First-principles data

We ran DFT (PBE) on a neutral As antisite on the Al site (AsAl) in ordered AlP0.5As0.5 (P-4m2) (32 atoms/cell) and found that its mean outward shift of the defect site's first shell of neighbours is 0.139 Å and its largest shift of a host atom is 0.180 Å. When a neutral vacant S site (VS) (site 2 of 3) in ZnCd3S3Se (P3m1) (32-atom cell, chemical potentials of the pure elements) is calculated with PET-OMAD-S (machine-learned potential), the formation energy is 2.6 eV. We ran MACE-MPA-0 (machine-learned potential) on SiGe5N8 (I-4) and found that its shear modulus (Hill average) is 95.35 GPa, its Young's modulus (Hill average) is 244.6 GPa, its elastic constant C11 is 268.5 GPa, its elastic constant C12 is 149.9 GPa, its elastic constant C13 is 145.7 GPa and its elastic constant C33 is 267.3 GPa. We ran DFT (PBEsol) on a neutral vacant Li site (VLi) in CdLi2SiO4 (C2/m) (biaxial ε∥ = -2.4%, (001) plane in the ordered lattice's basis, cell size 24 atoms) and found that its mean outward shift of the defect site's first shell of neighbours is 0.042 Å and its largest shift of a host atom is 0.229 Å. When SiC2 (P-3m1) is calculated with Tersoff (force field), the volume is 9 Å³ per atom. We ran DFT (PBEsol) on Ga3AlIn2N6 (P31m) and found that its hole mass (harmonic mean over directions) is 0.388 m_e, its shear modulus (Hill average) is 85.39 GPa, its Young's modulus (Hill average) is 219.3 GPa, its highest zone-centre vibration of the computed cell is 721.9 cm⁻¹, its energy of mixing from GaAlN2 and GaInN2 in the P3m1 structure is -16.33 meV/atom and its Poisson's ratio (Hill average) is 0.284. We ran DFT (r2SCAN) on a neutral Cu antisite on the Mo site (CuMo) (next to 8 Al and 2 Cu) in Al8NiCuMo2 (P4/mmm) (24-atom cell, chemical potentials of the pure elements) (remark: doubtful: it includes the strain energy of another functional's geometry) and found that its formation energy is 2.1 eV. We ran PBEsol+D3(BJ) on wurtzite AlN(10-10) surface (P6_3mc) (thickness t = 5.4 Å) and found that its electron affinity is 3.1 eV. In experiments on AlN (wurtzite, P63mc), the electron affinity is 1.9 eV (298 K). When NiCoGeSi(010) surface (P2_1/m) (thickness t = 4.9 Å) is calculated with DFT (PBEsol), the work function is 4.8 eV. We ran HSE06@PBE on ordered Cd0.5Zn0.5Se(11-20) surface (P3m1) (thickness t = 10.3 Å) and found that its calculated smallest direct gap is 2.395 eV. In the lab, bulk Cd0.5Zn0.5Se (alloy, F-43m) shows a band gap of 2.1 eV (experimental value quoted from Adachi's 2009 compilation). We ran PBE+D3(BJ) on a P-on-Se substitution (PSe) (site 2 of 2) in Ga3InSe2S2 (P3m1) (1/8 substitution) (remark: doubtful) and found that its net spin moment of the cell is 0.220 μB and its largest spin moment on one atom is 0.029 μB. When Au2La(10-11) surface (P6/mmm) (thickness t = 5.4 Å) is calculated with DFT (PBEsol), the work function is 3.4 eV. We ran hybrid DFT (HSE06) on AlTlPAs(11-20) surface (P3m1) (thickness t = 12.3 Å) and found that its calculated smallest direct gap is 1.098 eV. We ran DFT (PBEsol) on a neutral Zn vacancy (site 1 of 3) in MgZnO2 (P3m1) (48-atom cell) (remark: doubtful: the moment doesn't fit the electron count, so bands are partly filled on this k-mesh) and found that its net spin moment of the cell is 1.773 μB and its largest spin moment on one atom is 0.174 μB. We ran WC on a (001) film of LiI (~15 Å thick) and found that its calculated smallest direct gap is 4.312 eV. We ran DFT (PBE) on Al2YLaO6 (Imm2) and found that its calculated widest gap near the Fermi level is 4.185 eV and its calculated gap between filled and empty levels is 4.185 eV.